DFT results

crystal, symmetry, method, compression modulus [GPa], expt.
Ca3CrN3 (calcium chromium nitride), Cmcm, r2SCAN, 94, -
CaPd2As2 (calcium palladium arsenide), I4/mmm, r2SCAN, 98, -
C9H10O3, P2_1, r²SCAN+rVV10, 12, -
SrHfBi2 intermetallic, R-3m, r²SCAN+rVV10, 53, -
Pr5Si3 (praseodymium silicide), I4/mcm, r2SCAN, 59, -
CaLa2Ag2Al7 intermetallic, R-3m, r2SCAN, 74, -
CsErP4O12, P2_1/c, r2SCAN, 68, -
Y2Ni2GeSi, P-6m2, r2SCAN, 106, -
Zn2CrWO6 (zinc chromium tungsten oxide), P2_1/c, r²SCAN+U, 217, -
TiSi2, Pnma, r2SCAN, 121, "TiSi2 (Fddd): bulk modulus 148.9 GPa (single crystal, Hill average of Nakamura's measured elastic constants)"
Ni3AuP8 (nickel gold phosphide), R-3, r2SCAN, 147, -
TiVSi (titanium vanadium silicide), Pnma, r2SCAN, 172, -
Y6GeAs2Se3, C2/m, r2SCAN, 78, -
Ca3PtSn5 intermetallic, P-62m, r2SCAN, 54, -
CeCo9Si4, I4/mcm, r2SCAN, 194, -
ErPt2Si (erbium platinum silicide), Pnma, r2SCAN, 165, -
pyrite-type nickel diphosphide, -, r2SCAN, 157, -
BaLaTe4 (barium lanthanum telluride), C2/m, r²SCAN+rVV10, 37, -
BaCaAg3 intermetallic, Cmcm, r2SCAN, 37, -
Pt2Ag5, C2/m, r2SCAN, 138, -
Sr2BiAuO6 (strontium bismuth gold oxide), C2/m, r2SCAN, 105, -
SrCaSn2P2 (strontium calcium tin phosphide), P4mm, r²SCAN+rVV10, 50, -
LaMg4Zn, P-62m, r2SCAN, 44, -
MgHf5 intermetallic, P-62m, r2SCAN, 98, -